Simulation summary

At the r²SCAN level, Na2Sn(C2O4)2 in C2/c shows a highest polar longitudinal frequency of 1737 cm-1.

According to r2SCAN+rVV10, Tl2HgGeTe4 in I-42m has a volume of 31.6 Å³ per atom. Experimentally, it has a volume of 30.85 Å³/atom (175 K, diffraction).